Calculated properties

| Crystal | Symmetry | Case | experiment | Functional | Remark | Result |
|---|---|---|---|---|---|---|
| natalyite (NaVSi$_2$O$_6$) | - | - | bulk modulus 114.7 GPa (single crystal, single-crystal XRD in diamond-anvil cell to 11 GPa) | r2SCAN+D4 | - | bulk modulus 126 GPa |
| B8 Na2 O13 | P2$_1$/c, monoclinic | - | - | DFT (PBE) | - | lattice constant a 8.644 Å; lattice constant b 18.086 Å; lattice constant c 6.636 Å; cell angle β 93.98 degrees |
| rock-salt KBr | Fm-3m | - | volume 35.94 Å³/atom (diffraction) | DFT (PBE) | - | volume 37.7 Å³ per atom |
| cubic Y$_2$O$_3$ | Ia-3, cubic | - | volume 14.87 Å³/atom (diffraction) | r2SCAN meta-GGA | - | volume 14.9 Å³ per atom |
| Ga1 S9 Sb1 Sm4 | Aea2, orthorhombic | on the r2SCAN structure | optical gap 2.23 eV (orthorhombic) | B3LYP | 4f levels left out | theoretical least direct gap 3.55 eV |
| 1T-ZrS$_2$ | P-3m1, trigonal | - | - | HSE06 hybrid DFT | - | volume 25.8 Å³ per atom |
| antifluorite Mg$_2$Si | - | - | volume 21.34 Å³/atom (diffraction) | OFR2 | - | volume 20.9 Å³ per atom |
| Se1 Zn1 | - | - | volume 22.55 Å³/atom (diffraction) | HSE06 hybrid DFT | - | volume 23.2 Å³ per atom |
| Cr1 P4 | C2/c, monoclinic | - | - | LAK | - | theoretical band gap 0.00 eV |
| Co1 Sc2 | I4/mcm, tetragonal | - | - | revPBE+D3 | - | net moment 0.00 μB per atom |
| spinel CdCr2Se4 | Fd-3m | - | volume 22.12 Å³/atom (diffraction) | LAK | - | volume 23.6 Å³ per atom |
| cubic SiB$_6$ | - | - | SiB6 (phase not stated): formation enthalpy -117 kJ/mol | DFT (PBE) | - | energy of formation 0.46 eV per atom |
| AlB2-type CrB$_2$ | P6/mmm, hexagonal | - | Debye temperature 570 K (calorimetric, low temperature, acoustic modes only convention, low-temperature heat capacity) | revPBE+D3 | - | longitudinal speed of sound 10.1 km/s; transverse speed of sound 6.23 km/s; Debye temperature 1047 K |
| rutile-type ZnF$_2$ | - | - | highest zone-centre phonon 522 cm⁻¹ (rutile, single crystal, B2g mode) | BEEF-vdW | without LO-TO splitting | top optical phonon 472 cm⁻¹ |
| γ'-MoC | - | - | - | LAK | - | elastic constant C33 482 GPa; elastic constant C44 127 GPa; elastic constant C66 182 GPa |
| 2H-MoSe$_2$ | - | - | static permittivity 20 (in the basal plane) | revPBE+D3 | - | static permittivity 15.6 |